First-principles data

compound & symmetry & system & theory & remark & result & experimental value \\
\hline
Sc3NiC4 & Immm & - & r²SCAN & - & density 4.52 g/cm³; energy above competing phases -11 meV/atom; cohesive energy 6.44 eV/atom; states at Fermi level 0.21 per eV per atom & - \\
hafnium nitride & P6_3/mmc & - & r²SCAN & - & shear modulus 190 GPa; Young's modulus 464 GPa & HfN (Fm-3m): Young's modulus = 420 GPa (ceramic, 298 K, 5% porosity); HfN (rock salt, Fm-3m): shear modulus = 174 GPa \\
Li2Ni3SnO8 & C2/m & - & r²SCAN+U & - & bulk modulus 120 GPa & - \\
Cs2ZnSnTe4 & I-42m & - & r²SCAN+rVV10 & - & formation energy -0.80 eV per atom & - \\
Ag2HgGeS4 & Pc & - & the study of doping limits (r²SCAN, against HSE06's band edges) & - & n-type doping limit below the conduction-band bottom 0.25 eV; p-type doping limit above the valence-band top 0.36 eV & - \\
chalcopyrite magnesium germanium arsenide & - & neutral vacancy on the magnesium sublattice (VMg), Mg-rich chemical potentials & r²SCAN & - & formation energy 3.47 eV & - \\
vanadium aluminum carbide MAX phase & P6_3/mmc & element: O & r²SCAN & - & theoretical band gap once filled with O 0.00 eV & - \\
Tb6AuTe5 & C2/m & - & r²SCAN & - & density 8.44 g/cm³; energy above competing phases -32 meV/atom; states at Fermi level 0.27 per eV per atom & - \\
ScFeAl & Amm2 & (011) surface & r²SCAN & on the Sc2Al side of (011), C next to Sc, H to Fe and Sc & barrier to splitting gaseous CH4 in r2SCAN 0.545 eV; barrier to splitting adsorbed CH4 in r2SCAN 0.73 eV; transition-state energy for splitting CH4 in r2SCAN 0.54 eV & - \\
MoAl2 & C2/c & - & r²SCAN & - & volume 15.1 Å³ per atom & - \\
gadolinium chromite(121) & Pnma & - & r²SCAN & - & surface energy 1.64 J/m² & - \\
La11BiGa20O48 & F222 & (010) surface & r²SCAN & - & surface energy 1.32 J/m² & - \\
ZrMnSi & Pnma & - & r²SCAN & - & largest atomic moment 3.25 μB; magnetisation 0.00 T; size of the spin polarisation at Fermi level 0.00 %; lead of parallel spins over the best other order -71 meV per magnetic atom & - \\
Ba2YbTaO6 & Fm-3m & (110) surface & r²SCAN & - & surface energy 1.46 J/m² & - \\
2H-vanadium diselenide & - & - & r²SCAN+rVV10 & - & exfoliation energy 21.39 meV/Å² & - \\
Hf4AlC2N & P63/mmc & - & r²SCAN & - & theoretical band gap 0.00 eV & - \\
V3Mn4Al & Im-3m & (211) surface & r²SCAN & - & surface energy 2.34 J/m² & - \\
Sr12HgCo5Si12O42 & P1 & pH: 7 & a Pourbaix diagram (r²SCAN+U, with tabulated energies of ions and oxides) & - & driving force to decompose in water at pH 7 and 1.23 V 0.17 eV per atom; share of its atoms other than O and H that dissolve or leave as gas at pH 7 and 1.23 V 83 %; volume of the solids with oxygen that it turns into at pH 7 and 1.23 V, over its own 0.1 & - \\
double perovskite Sr2YbNbO6(001) & - & - & r²SCAN+rVV10 & - & surface energy 1.36 J/m² & - \\
TlTaS3 & Pnma & - & HSE06 & - & theoretical band gap 1.10 eV & band gap = 0.78 eV (chain structure of edge-sharing double octahedra, powder, optical measurement) \\
Sr3MnRuO7 & I4mm & - & r²SCAN & the magnetic order is undecided & largest atomic moment 2.68 μB; magnetisation 0.00 T; size of the spin polarisation at Fermi level 0.00 %; lead of parallel spins over the best other order -12 meV per magnetic atom & - \\
SrTi2O5 & C2 & - & r²SCAN & - & density 4.47 g/cm³; energy above competing phases 11 meV/atom; cohesive energy 6.57 eV/atom & - \\
NaPO3NH3 & P63 & - & r²SCAN & - & density 2.31 g/cm³; energy above competing phases -19 meV/atom; cohesive energy 4.29 eV/atom & - \\
TbVO3 & Pnma & - & r²SCAN+U & - & energy of a vacancy of O in a face 5.68 eV & - \\
Cu2VO3(AsO4) & Cm & (001) facet & r²SCAN+U+rVV10 & perhaps lowered by a distortion & surface energy 1.44 J/m² & - \\
GaNbO3 & C2/m & - & a calculation of effective masses (r²SCAN on HSE06's structure, without spin-orbit coupling) & - & distance from the electrons' edge to the other spin's 0.00 eV; electrons' distance to the next band at their edge 0.50 eV; holes' least distance to the next band, among the states near their edge 0.48 eV; hole mass in the lightest direction 0.99 mₑ; hole mass in the heaviest direction 32.93 mₑ; distance from the holes' edge to the other spin's 0.00 eV & - \\
MnAgSn & F-43m & - & r²SCAN & - & volume 21.5 Å³ per atom & - \\
Li2Mg2Cu(01-12) & R-3m & - & r²SCAN & - & work function 2.98 eV & - \\
Cd15Be8AuO24 & P1 & - & r²SCAN & - & volume 12.1 Å³ per atom & - \\
Sb3O2S3 & I4/mmm & - & r²SCAN+rVV10 & - & magnetic moment 0.00 μB per atom & - \\
CuPt-ordered Ga2AsP & R3m & - & the study of doping limits (r²SCAN, against HSE06's band edges) & - & n-type doping limit below the conduction-band bottom 0.00 eV; p-type doping limit above the valence-band top -0.78 eV & - \\
Na4SeS & P4/mmm & - & derived from HSE06, and from the study of doping limits (r²SCAN+rVV10, against HSE06's band edges) & - & span between the two doping limits 3.37 eV & - \\